First-principles data

compound  symmetry  case  method  average volume per atom [Å³ per atom]  measured
ZrSiO4  P2/c  at 1.5 GPa  PET-MAD-S 1.6 (machine-learned potential)  11.1  ZrSiO4 (I41/amd) at ambient pressure: volume = 10.86 Å³/atom (diffraction)
ordered CdS0.2Se0.8  R3m  (001) plane strained biaxially by +2%  GGA-PBEsol  28.1  -
t-ZrO2  -  (110) plane strained biaxially by -0.75%  PET-OMAD-S (machine-learned potential)  11.0  unstrained ZrO2 (P42/nmc): volume = 11.13 Å³/atom (diffraction)
neodymium zinc germanide NdZn2Ge2  I4/mmm  at 0.5 GPa  MACE-MPA-0 (machine-learned potential)  19.5  -
AuSi2N3  Cmc21  -  GGA-PBEsol  11.2  -
hexagonal CdTe  P63mc  -  Stillinger-Weber (force field)  34.0  CdTe (F-43m): volume = 34.01 Å³/atom (diffraction)
HfWO4  Pc  -  PET-OMAD-S (machine-learned potential)  10.8  -
beryllium chloride BeCl2  P-3m1  -  PBE+D3  17.7  BeCl2 (Ibam): volume = 22.58 Å³/atom (diffraction)
zirconium tungsten aluminum carbide Zr3W3Al2C4  P3m1  -  vdW-DF-cx  13.7  -
molybdenum nickel germanide MoNiGe4  R-3m  -  GGA-PBEsol  16.2  -
TiSiO4  C2  (001) plane strained biaxially by +1%  GGA-PBEsol  20.7  -
SrYIr4C4  F222  at 8 GPa  PET-MAD-S 1.6 (machine-learned potential)  13.7  -